* MgV2O6 in C2/m, ε_biax = -0.8% in the (010) plane: GGA-PBEsol (remark: without LO-TO splitting) highest optical phonon frequency at Γ 1003 cm-1 [measured: unstrained MgV2O6 (C2/m): highest zone-centre phonon = 925 cm⁻¹ (powder, Raman)]
* AgGeSiP3 in Cm: r²SCAN (remark: without LO-TO splitting) highest optical phonon frequency at Γ 504 cm-1
* Zr2Mo2CN in P2/m: GGA-PBEsol (remark: without LO-TO splitting) highest optical phonon frequency at Γ 672 cm-1
* TiCuB in Cmcm, -2.25% biaxial strain in the (001) plane: GGA-PBEsol (remark: without LO-TO splitting) highest optical phonon frequency at Γ 840 cm-1
* Li3TaTe4 in P-43m: PET-OMat-S (machine-learned potential) (remark: without LO-TO splitting) highest optical phonon frequency at Γ 330 cm-1
* BaV2As2O11 in R-3m, at the lattice parameters of BaTa2As2O11: MACE-MPA-0 (machine-learned potential) (remark: without LO-TO splitting) highest optical phonon frequency at Γ 871 cm-1
* ordered Mg0.6Zn0.2Cd0.2 in Imm2, under an applied pressure of 1 GPa: GGA-PBEsol (remark: without LO-TO splitting) highest optical phonon frequency at Γ 286 cm-1
* TiNb2Si6 in C222: GGA-PBEsol (remark: without LO-TO splitting) highest optical phonon frequency at Γ 407 cm-1
* InGaS3 in Cmc2_1: HSE06+D3(BJ) (remark: without LO-TO splitting) highest optical phonon frequency at Γ 407 cm-1
* Ti6O in P-31m, +2% biaxial strain in the (11-20) plane, other dimensions held: GFN1-xTB (tight binding) (remark: without LO-TO splitting) highest optical phonon frequency at Γ 297 cm-1
* Zr2Si in I4/mcm, ε_biax = -1.6% in the (001) plane: GGA-PBEsol (remark: without LO-TO splitting) highest optical phonon frequency at Γ 355 cm-1
* Cr5Te in Cmmm, at 8 GPa: MACE-MPA-0 (machine-learned potential) (remark: without LO-TO splitting) highest optical phonon frequency at Γ 261 cm-1
* SrAu2Te2 in I4/mmm: PET-OMAD-S (machine-learned potential) (remark: without LO-TO splitting) highest optical phonon frequency at Γ 126 cm-1
* TaMo3 in Immm, +1.5% shear strain between [010] and [001]: EAM (force field) (remark: without LO-TO splitting) highest optical phonon frequency at Γ 260 cm-1
* CrTiSiC3 in P3m1: GGA-PBEsol (remark: without LO-TO splitting) highest optical phonon frequency at Γ 763 cm-1
* BaCaZnP2 in Cmc21: GGA-PBEsol (remark: without LO-TO splitting) highest optical phonon frequency at Γ 289 cm-1
* MgSnF6 in Fm-3m: r²SCAN (remark: without LO-TO splitting) highest optical phonon frequency at Γ 661 cm-1
* Cd4MgBeSe5Te in Cm: HSE (remark: without LO-TO splitting) highest optical phonon frequency at Γ 474 cm-1
* MoCu3 in Pmmn, on the lattice of MoNi3: SevenNet-0 (machine-learned potential) (remark: without LO-TO splitting) highest optical phonon frequency at Γ 293 cm-1
* Pb2OSe in I-42d: GGA-PBEsol (remark: without LO-TO splitting) highest optical phonon frequency at Γ 276 cm-1
* LiScTe2 in P-3m1: LDA (remark: without LO-TO splitting) highest optical phonon frequency at Γ 322 cm-1
* Sc2AgIn in Fm-3m: HISS (remark: without LO-TO splitting) highest optical phonon frequency at Γ 205 cm-1
* TiNbCAs in P-6m2: GGA-PBEsol (remark: without LO-TO splitting) highest optical phonon frequency at Γ 607 cm-1
* LuTlSSe in P-6m2: SevenNet-l3i5 (machine-learned potential) (remark: without LO-TO splitting) highest optical phonon frequency at Γ 249 cm-1